| compound | space group | case | method | remark | result | experiment |
|---|---|---|---|---|---|---|
| Zn3Hg2CdSe6 | #25 | - | hybrid DFT (HSE06) | - | calculated smallest valence-to-conduction band gap at the same k-point 1.162 eV; optical transition energy (median) 5.834 eV | - |
| CeRuFe | Imma | - | PET-OMat-S (machine-learned potential) | without LO-TO splitting | highest phonon wavenumber at q = 0 (without LO–TO splitting) 264 1/cm | - |
| BiIn5Au6 | #155 | under uniaxial strain of +4.5% in the [1-100] direction | DFT (LDA) | - | DOS near EF (about ±0.4 eV) 0.377 states/eV per atom | - |
| MoNbB2 | #38 | - | MACE-MPA-0 (machine-learned potential) | - | lowest optical phonon frequency at Γ (imaginary shown as negative) 201.3 1/cm | - |
| ordered Cu2CdSi0.5Ge0.5S4 | #38 | in the Cu4Zn2SiGeS8 lattice | DFT (r2SCAN) | - | electron effective mass 0.22 m₀ | - |
| FeGa3 (iron trigallide) | #136 | under uniaxial strain of +0.75% in the [100] direction | DFT-PBEsol | - | electron effective mass 0.90 m₀ | - |
| ZnSnGeO5 | C2/c | - | LAK | doubtful: it includes the strain energy of another functional's geometry | formation enthalpy -1.91 eV/atom | - |
| CaInF6 | Fm-3m | +3% biaxial strain in the (001) plane | DFT-PBEsol | - | total energy per atom referenced to zero strain 13.12 meV per atom; mean in-plane stress σ∥ (positive = tensile) 3.233 GPa | - |
| Al12PtCu | #148 | - | DFT (r2SCAN) | - | calculated density 4.526 g cm⁻³; average nearest-neighbor distance 2.741 angstrom; lattice parameter a 7.363 angstrom; unit cell dimension c 13.65 angstrom; avg. NN distance at the Pt site (12 neighbors) 2.773 angstrom | - |
| C10H14FeN4O12 | #2 | pressurized to 2 GPa | B1WC | - | highest spin magnetic moment among all atomic sites 3.701 μB | - |
| ZrMo2O8 (zirconium molybdate) | #164 | under uniaxial strain of -1% in the [1-100] direction | HSE06+D3 | - | volume 16.5 Å^3/atom | unstrained ZrMo2O8 (C2/c): volume 13.00 Å³/atom (diffraction) |
| Fe3Cr | #187 | - | DFT-PBEsol | - | lowest optical phonon frequency at Γ (imaginary shown as negative) 123.9 1/cm | - |
| CaAg2SiS4 | #31 | +1.5% biaxial strain parallel to (001) | DFT (r2SCAN) | - | calculated smallest valence-to-conduction band gap at the same k-point 2.560 eV | - |
| CoPt5Mn2 | #156 | +3% biaxial strain parallel to (0001) | MS0 | - | magnetization M 1.32 μ_B/atom | - |
| TaIr3 | Pmmn | - | OFR2 | - | calculated energy gap 0.00 eV | - |
| ordered Pb2CdSe1.5Te1.5 | #8 | pressurized to 1.5 GPa | DFT-PBEsol | - | lattice parameter a 14.17 angstrom; lattice parameter b 4.310 angstrom; unit cell dimension c 12.12 angstrom; calculated density 8.294 g cm⁻³; average nearest-neighbor distance 2.944 angstrom | - |
| defect chalcopyrite manganese gallium selenide | - | under uniaxial strain of +1% in the [001] direction | hybrid DFT (HSE06) | - | volume 25.6 Å^3/atom | unstrained MnGa2Se4 (I-4): volume 24.76 Å³/atom (diffraction) |
| ordered Ga0.2Al0.8Sb0.2As0.8 | #44 | - | DD-RSH-CAM | - | calculated energy gap 1.49 eV | - |
| ordered CdAl1.5Ga0.5Te4 | #5 | - | hybrid DFT (HSE06) | - | formation enthalpy -0.57 eV/atom | - |
| InAu2Sb | #123 | - | SevenNet-l3i5 (machine-learned potential) | - | bulk modulus B 74 GPa | - |
| Al4CuCo2Ru | #139 | biaxially strained by +1.5% in the (001) plane, cell otherwise fixed | DFT-PBEsol | - | calculated energy gap 0.00 eV | - |
| Zn2AuLaSi | #44 | - | DFT (r2SCAN) | - | DOS near EF (about ±0.2 eV) 0.334 states/eV per atom | - |
| La2OSeF2 | #166 | pressurized to 12 GPa | DFT-PBEsol | - | hole eff. mass (directional harmonic avg.) 1.202 m₀ | - |
| Pd9Mn7 | #139 | pressurized to 9 GPa | DFT-PBEsol | not the ground state | volume 13.7 Å^3/atom | - |